First-principles data

Calculations on a two-dimensional crystal of 3R-niobium diselenide (1L) with PBE yield a WF of 5.5 eV. Experiment gives NbSe2 (P63/mmc) a work function of 5.9 eV.

Calculations on the (11-20) face of iron platinum (FePt) (R-3m) (6.7-Å-thick slab) with PBEsol yield a WF of 4.8 eV.

With r2SCAN, we obtain for N2TaW(11-20) surface (P-6m2) (4.4-Å-thick slab) a WF of 4.0 eV.

Calculations on MoNTi(110) surface (I41md) (7.4-Å-thick slab) with PBEsol yield a WF of 3.6 eV.

With r2SCAN, we obtain for Ge2IrPt(100) surface (Pmn21) (9.1-Å-thick slab) a WF of 4.9 eV.

With PBEsol, we obtain for BiInIr(110) surface (F-43m) (6.8-Å-thick slab) a WF of 4.4 eV.

With vdW-DF-cx, we obtain for Al4P2S3(11-20) surface (P-6m2) (11.3-Å-thick slab) a WF of 4.8 eV.

Calculations on a two-dimensional crystal of 1T-chromium ditelluride (number of layers: 2) with LDA yield a WF of 5.2 eV.

With PBE, we obtain for Al4CuRh(100) surface (I422) (6.0-Å-thick slab) a WF of 4.3 eV.

With r2SCAN, we obtain for CoNi2Pt2(010) surface (Imm2) (7.2-Å-thick slab) a WF of 5.1 eV.

Calculations on Au4Pd(001) surface (C2/m) (18.0-Å-thick slab) with LDA yield a WF of 5.4 eV.

With r2SCAN, we obtain for the (010) surface of ZrTiSi2 (Pmn21) (13.5 Å film) a WF of 2.5 eV.

With revPBE, we obtain for C40 niobium disilicide(0001) surface (P6222) (10.9-Å-thick slab) a WF of 3.9 eV. As measured, NbSi2 (P6222) has a work function of 4.2 eV.

With PBE, we obtain for the (11-20) face of cobalt disilicide (CoSi2) (P-3m1) (5.6-Å-thick slab) a WF of 4.7 eV. Measurements on CoSi2 (Fm-3m) find a work function of 4.4 eV.

Calculations on NbP2Ta(100) surface (Imm2) (10.0-Å-thick slab) with r2SCAN yield a WF of 4.7 eV.

Calculations on CrB-type vanadium monoboride(001) surface (7.4-Å-thick slab) with LDA yield a WF of 4.3 eV.

Calculations on a (001)-oriented film of copper (Cu) (t ≈ 14 Å, outermost Cu atoms replaced with Ru) with PBEsol yield a WF of 5.4 eV.

With PBEsol, we obtain for P(O) in a sheet of tungsten dioxide (WO2) (12.5% P-doped) (remark: doubtful) a WF of 6.7 eV.

With AM05, we obtain for α-tungsten(111) surface (21.1-Å-thick slab) a WF of 4.1 eV. In experiments on it, the work function is 4.47 eV (single crystal, (111) face, clean surface).

Calculations on AgAl3Cu2(110) surface (P2/m) (7.1-Å-thick slab) with PBEsol yield a WF of 4.4 eV.

With HSE06, we obtain for the (001) surface of B20 RuGe (P213) (4.9 Å film) a WF of 5.0 eV.

With PBEsol, we obtain for COY2(10-10) surface (R-3m) (6.0-Å-thick slab) a WF of 3.4 eV.

Calculations on MnTe2Zn(10-10) surface (P-3m1) (7.1-Å-thick slab) with LDA yield a WF of 5.0 eV.

With PBE, we obtain for GePt2Si(100) surface (Pmn21) (7.2-Å-thick slab) a WF of 4.8 eV.